Simulation summary

We ran r²SCAN on tetragonal MnCuZn6 in P4/mmm, no. 123 (-2% biaxial strain parallel to (001)) and found that its lowest zone-center optical phonon frequency (negative if imaginary) is 110.0 cm^-1. We ran r²SCAN on rutile SnO2 in P42/mnm (+3.6% biaxial strain in the (110) plane, other dimensions held) and found that its average nearest-neighbour interatomic distance is 2.098 Å, its minimum first-shell coordination distance d_min of Sn is 2.074 Å and its distance from Sn to its farthest first-shell neighbor is 2.145 Å. We ran r²SCAN on tetragonal CoCuAl2 in P4/mmm, no. 123 and found that its cell volume per atom is 12.1 Å³/atom. We ran r²SCAN on monoclinic InGaS2Se in Cm, no. 8 (+1.5% biaxial strain parallel to (001)) and found that its strain energy is 2.218 meV atom⁻¹ and its average in-plane normal stress (+ tensile, − compressive) is 0.920 GPa. Experiment gives CdO (Fm-3m) a volume of 12.95 Å³/atom (diffraction). When tetragonal CdO in P42/mnm, no. 136 is calculated with PBEsol, the cell volume per atom is 17.0 Å³/atom. We ran optB88-vdW on monoclinic MgCd2ZnSe4 in Pm, no. 6 and found that its average electron effective mass is 0.10 m0. When rhombohedral RbBrF6 in R-3m, no. 166 (-1.5% biaxial strain parallel to (10-10)) is calculated with HSE06, the lattice constant c is 7.690 Å, the ρ is 3.352 g/cc, the average nearest-neighbour interatomic distance is 2.005 Å, the minimum first-shell coordination distance d_min of F is 1.859 Å, the distance from F to its farthest first-shell neighbor is 1.860 Å and the (10-10) out-of-plane strain is 1.397 %. We ran evGW@r2SCAN on trigonal In5GaAs6 in P31m, no. 157 and found that its calculated bandgap is 0.43 eV. We ran HSE06 on tetragonal Ba2IrO4 in I4/mmm, no. 139 and found that its lowest zone-center optical phonon frequency (negative if imaginary) is 94.80 cm^-1. We ran rev-vdW-DF2 on monoclinic BiAlO3 in Cm, no. 8 and found that its cell volume per atom is 11.9 Å³/atom. We ran SevenNet-l3i5 (machine-learned potential) on Sc3Ir2In3 in P-62m and found that its arithmetic mean of the Voigt and Reuss shear moduli is 25.83 GPa, its E_VRH is 71.00 GPa, its c11 is 139.8 GPa, its c12 is 83.35 GPa, its c13 is 77.84 GPa and its c33 is 103.6 GPa. We ran PBEsol on Zr3CuAu2Ga3Sn3 in P-1 (-3% biaxial strain in the (010) plane, other dimensions held) and found that its lowest zone-center optical phonon frequency (negative if imaginary) is 44.88 cm^-1.